DFT results

## sulvanite Cu3S4V
HSE06 results
calculated band gap: 2.0 eV
expt.: optical gap = 1.3 eV (at an unstated temperature, by infrared absorption)

## Mn3Co4Ge (manganese cobalt germanide) in R-3m, rhombohedral
r2SCAN results
shear modulus: 116 GPa
Young's modulus: 293 GPa

## YNiSn intermetallic in P-62m, hexagonal
r2SCAN results
density: 7.42 g/cm³
energy above competing phases: 25 meV/atom
cohesive energy: 4.68 eV/atom
states at Fermi level: 0.36 per eV per atom

## Hf5Si3 (hafnium silicide) in P6_3/mcm, hexagonal
r2SCAN results
bulk modulus: 147 GPa

## SrPd3P2 (strontium palladium phosphide) in C2/m, monoclinic, (1 1 -2) surface plane
r2SCAN results
surface energy: 0.9 J/m2

## L12 NiPt3 in Pm-3m
r2SCAN results
formation energy: -0.1 eV/atom

## SrPd3Si in P4/nmm
r2SCAN results
density: 7.64 g/cm³
energy above competing phases: 50 meV/atom
cohesive energy: 4.48 eV/atom
states at Fermi level: 0.33 per eV per atom

## stannite-type CdCu2Se4Sn
r2SCAN results
volume: 25 Å³/atom
expt.: volume = 24.26 Å³/atom (diffraction)

## NbPt6Ga intermetallic in Fm-3m, cubic
r2SCAN results
formation energy: -0.5 eV/atom

## B6C3Th2Y (10-11) surface in P6/mmm, hexagonal
r2SCAN results
surface energy: 2.0 J/m2

## Heusler Co2MnSn (1 1 0) surface
r2SCAN results
surface energy: 1.8 J/m2

## Na3AlF6 in Immm
AFQMC on cohesion (against r²SCAN) results
correction by AFQMC to the cohesive energy: 0.03 eV per atom

## fluorite-type F2Ra (2 1 1) surface
r2SCAN results
surface energy: 0.5 J/m2

## ordered ZnTe0.25Se0.75 (11-23) surface in R3m, rhombohedral
r2SCAN results
surface energy: 0.5 J/m2

## SiI2Br in C2/m, (010) surface
r²SCAN+rVV10 results
surface energy: 0.1 J/m2

## Ta3GaSi in Pmc21
the RPA on formation and cohesion (on r²SCAN's orbitals) results
formation energy by the RPA: -0.475 eV per atom
cohesive energy by the RPA: 6.76 eV per atom